When rhombohedral bismuth [R$\bar{3}$m] (+1.6% biaxial strain parallel to (11$\bar{2}$0), zero out-of-plane strain) is calculated with r2SCAN, the mean NN distance is 3.082 angstrom, the min. Bi–1NN distance is 3.082 angstrom and the first-shell Bi bond distance (max.) is 3.727 angstrom.
When δ′-niobium mononitride (at p = 10 GPa) is calculated with r2SCAN, the elastic stiffness coefficient c$_{13}$ is 197.7 GPa, the elastic stiffness coefficient c$_{33}$ is 727.3 GPa, the elastic stiffness coefficient c$_{44}$ is 235.5 GPa, the ν (Hill average) is 0.245, the longitudinal wave speed c$_{L}$ in a polycrystal is 8.932 km/s and the S-wave velocity of the polycrystalline material is 5.188 km/s. Experiment gives NbN (hexagonal epsilon-NbN, P63/mmc) at ambient pressure a Poisson's ratio of 0.272 (ceramic, 300 K, ultrasonic interferometry), a longitudinal speed of sound of 8.77 km/s (ceramic, 300 K, ultrasonic interferometry) and a transverse speed of sound of 4.91 km/s (ceramic, 300 K, ultrasonic interferometry).
When NbVB$_{8}$ [C2/m] (at p = 12 GPa) is calculated with revTPSS, the calculated band gap is 0.0 eV.
We ran HSE06 on copper(III) fluoride (CuF$_{3}$) [P6$_{3}$22] (-3% biaxial strain parallel to (10$\bar{1}$0), zero out-of-plane strain) and found that its calculated band gap is 0.4 eV.
We ran HSE06 on Cu$_{2}$In$_{2}$Sb [P$\bar{3}$m1] and found that its lowest zone-centre optic mode frequency (negative when imaginary) is 71.82 cm-1.
We ran PBEsol on CdHg2Zn3S6 [P3m1] and found that its calculated smallest valence-to-conduction band gap at the same k-point is 0.320 eV.
When alpha-quartz silicon dioxide [P3$_{2}$21] is calculated with LDA, the calculated band gap is 5.9 eV. In experiments on it, the band gap is 9.0 eV (quartz, approximate).
We ran MACE-MPA-0 (machine-learned potential) on Sc2Al3Ge [R-3m] and found that its elastic stiffness coefficient c$_{44}$ is 62.61 GPa, its ν (Hill average) is 0.244, its longitudinal wave speed c$_{L}$ in a polycrystal is 6.821 km/s, its S-wave velocity of the polycrystalline material is 3.967 km/s and its elastic-constant Debye temperature T$_{D}$ is 499.5 K.